DFT results

[r²SCAN] A15 Nb3Ir, uniaxial strain ε = +0.5% along [111]: volume per atom = 17.1 Å³/atom [experiment: unstrained Nb3Ir (Pm-3n): volume 16.92 Å³/atom (diffraction)]
[GGA-PBEsol] TaSi2 (space group C2/m), -3% uniaxial strain along [001]: volume per atom = 15.6 Å³/atom [experiment: unstrained TaSi2 (P6422): volume 14.47 Å³/atom (diffraction)]
[HSE] BaPbAl4Se4Te4 (space group C222, #21): volume per atom = 31.3 Å³/atom
[GGA-PBEsol] Ni5Ge (space group C2/m, #12): volume per atom = 10.7 Å³/atom
[PET-OMat-S (machine-learned potential)] MgMnCu4Zn2 (space group P4/mmm): volume per atom = 13.4 Å³/atom
[r²SCAN] Sr2Cd3GaSn4 (space group P-4m2, #115): volume per atom = 28.1 Å³/atom
[LDA] Sn3PbTe4 (space group Pm-3m, #221), at p = 1.5 GPa: volume per atom = 29.7 Å³/atom
[rVV10] C2H5N7O4 (space group P2_1/c, #14), at p = 1 GPa: volume per atom = 8.9 Å³/atom [experiment: C2H5N7O4 (P21/c) at ambient pressure: volume 9.37 Å³/atom (153 K, diffraction)]
[MACE-MPA-0 (machine-learned potential)] Sr2SnH8 (space group C2/m, #12): volume per atom = 14.9 Å³/atom
[r²SCAN] Tl5Br4I (space group C2/m), -1.5% biaxial strain in the (001) plane: volume per atom = 38.0 Å³/atom
[GGA-PBEsol] V2Fe (space group P-3m1, #164): volume per atom = 11.7 Å³/atom
[r²SCAN+rVV10] MnIrO4 (space group P2/m), -1% biaxial strain in the (100) plane (remark: doubtful): volume per atom = 11.0 Å³/atom
[r²SCAN] Ca2Ir2Al (space group Immm, #71), uniaxial strain ε = +0.75% along [001]: volume per atom = 20.6 Å³/atom
[r²SCAN+rVV10] Ti4NiAg (space group P4/mmm), -1% biaxial strain in the (110) plane: volume per atom = 15.5 Å³/atom
[EAM (force field)] MoAu5 (space group P2/m, #10), biaxial ε∥ = -0.8%, (001) plane: volume per atom = 17.1 Å³/atom
[rev-vdW-DF2] W2TaS2Se2Te2 (space group P3m1, #156): volume per atom = 21.9 Å³/atom
[N12] IrIn6O12 (space group R-3), +1% uniaxial strain along [0001]: volume per atom = 12.2 Å³/atom
[GGA-PBEsol] Pb3Ge2Sn (space group I-4m2, #119): volume per atom = 33.6 Å³/atom
[HSE] MgIn2SiN4 (space group I-42m, #121), biaxial ε∥ = +2.4%, (001) plane: volume per atom = 13.0 Å³/atom
[HSE] Pt6Ag2Zn (space group Fmmm, #69): volume per atom = 15.4 Å³/atom
[GGA-PBEsol] CoCu3Al8 (space group C222, #21): volume per atom = 14.2 Å³/atom
[GGA-PBEsol] Au2CuPbS4 (space group I-42m): volume per atom = 22.1 Å³/atom
[r²SCAN] CrIr7 (space group Fm-3m, #225), biaxial ε∥ = +1.5%, (111) plane: volume per atom = 14.4 Å³/atom
[PET-MAD-S 1.6+D3(BJ) (machine-learned potential)] C20H18N4 (space group P-1): volume per atom = 9.4 Å³/atom [experiment: volume 9.88 Å³/atom (296 K, diffraction)]